Computed values

* Hf₂Au₃Zn in No. 99: DFT-HSE06 average DOS within approximately ±0.2 eV of the Fermi level 0.619 states/eV per atom
* AuAg₄In₃ in No. 187: AM05 (remark: doubtful) average DOS within approximately ±0.2 eV of the Fermi level 0.351 states/eV per atom
* Ru₂Si in No. 189, on the lattice of Co2Si: PBEsol+SOC average DOS within approximately ±0.2 eV of the Fermi level 0.581 states/eV per atom
* VMo₄ in No. 166: DFT-PBEsol average DOS within approximately ±0.2 eV of the Fermi level 0.521 states/eV per atom, G_VRH 121.3 GPa, VRH Young's modulus 316.0 GPa, C11 420.0 GPa, C12 179.7 GPa, C13 199.7 GPa
* W₄CuAl₃ in No. 156: r2SCAN+SOC average DOS within approximately ±0.2 eV of the Fermi level 0.521 states/eV per atom
* rock-salt tantalum monocarbide, +1.6% biaxial strain in the (110) plane, other dimensions held: DFT-PBEsol average DOS within approximately ±0.2 eV of the Fermi level 0.322 states/eV per atom, mean magnitude of the group velocity on the Fermi surface 9.309 10⁵ m/s, orientationally averaged unscreened plasma frequency 8.092 eV, ⟨ρλ⟩ (orientational average) 7.140 10⁻¹⁶ Ω m², energy difference ΔE with respect to the unstrained lattice 13.73 meV atom⁻¹, average in-plane normal stress (+ tensile, − compressive) 12.15 GPa [observed: unstrained TaC (Fm-3m): plasma energy 7.9 eV (fit to optical phase data)]
* Cu₂Co₂PtNi in No. 123, +1% biaxial strain in the (001) plane, other dimensions held: DFT-r2SCAN average DOS within approximately ±0.2 eV of the Fermi level 0.734 states/eV per atom, spin polarisation in the vicinity of the Fermi level -52.51 %, maximum site-projected spin moment 2.070 Bohr magnetons, energy difference ΔE with respect to the unstrained lattice 3.406 meV atom⁻¹, average in-plane normal stress (+ tensile, − compressive) 4.269 GPa
* HfW in Fd-3m: DFT-HSE06 average DOS within approximately ±0.2 eV of the Fermi level 0.799 states/eV per atom, mean magnitude of the group velocity on the Fermi surface 6.492 10⁵ m/s
* Hf₄N in No. 65, on the lattice of Ti4N: TPSS average DOS within approximately ±0.2 eV of the Fermi level 0.528 states/eV per atom
* antiperovskite Co₃InN, on the lattice of Co3PdN: DFT-r2SCAN average DOS within approximately ±0.2 eV of the Fermi level 0.319 states/eV per atom, spin polarisation in the vicinity of the Fermi level -50.83 %, maximum site-projected spin moment 1.106 Bohr magnetons
* Ru3CN2 in Amm2: DFT-r2SCAN average DOS within approximately ±0.2 eV of the Fermi level 0.587 states/eV per atom
* Sc2C in R-3m: DFT (LDA) average DOS within approximately ±0.2 eV of the Fermi level 0.884 states/eV per atom, mean magnitude of the group velocity on the Fermi surface 1.875 10⁵ m/s
* NbAl in No. 227: DFT-HSE06 average DOS within approximately ±0.2 eV of the Fermi level 0.444 states/eV per atom
* Pd₅In in No. 123, on the lattice of Au5In: DFT-PBEsol average DOS within approximately ±0.2 eV of the Fermi level 1.171 states/eV per atom, orientationally averaged unscreened plasma frequency 4.401 eV, in-plane Drude plasma frequency 4.215 eV, bare c-axis plasma frequency ω_p,c 4.752 eV, ⟨ρλ⟩ (orientational average) 10.26 10⁻¹⁶ Ω m², ρ_0λ within the basal plane 9.550 10⁻¹⁶ Ω m²
* Pd₂PtAl in No. 123: r2SCAN+SOC average DOS within approximately ±0.2 eV of the Fermi level 0.516 states/eV per atom, mean magnitude of the group velocity on the Fermi surface 5.499 10⁵ m/s
* Ni₄GaAl₃ in No. 123: TPSS average DOS within approximately ±0.2 eV of the Fermi level 0.427 states/eV per atom
* titanium arsenide in No. 194, at 7.5 GPa: DFT-r2SCAN average DOS within approximately ±0.2 eV of the Fermi level 0.408 states/eV per atom
* ZnZrTa in No. 67: HSE12 average DOS within approximately ±0.2 eV of the Fermi level 0.571 states/eV per atom
* NaFeSe₂ in No. 119: DFT-HSE06 (remark: not the ground state) average DOS within approximately ±0.2 eV of the Fermi level 0.129 states/eV per atom, spin polarisation in the vicinity of the Fermi level 98.01 %, maximum site-projected spin moment 3.341 Bohr magnetons
* β-tungsten diphosphide, +1% biaxial strain in the (001) plane: MS-B86bl average DOS within approximately ±0.2 eV of the Fermi level 0.188 states/eV per atom, energy difference ΔE with respect to the unstrained lattice 3.726 meV atom⁻¹, average in-plane normal stress (+ tensile, − compressive) 4.087 GPa
* Nb₃B₂ in No. 127: optB88-vdW average DOS within approximately ±0.2 eV of the Fermi level 0.289 states/eV per atom
* Pb₂IrBiO₆ in No. 148: DFT (LDA) average DOS within approximately ±0.2 eV of the Fermi level 0.502 states/eV per atom
* Ni₂CuSi in No. 139: MS2 average DOS within approximately ±0.2 eV of the Fermi level 0.490 states/eV per atom, mean magnitude of the group velocity on the Fermi surface 5.227 10⁵ m/s
* LuRu₃B in No. 221: MS2 average DOS within approximately ±0.2 eV of the Fermi level 1.147 states/eV per atom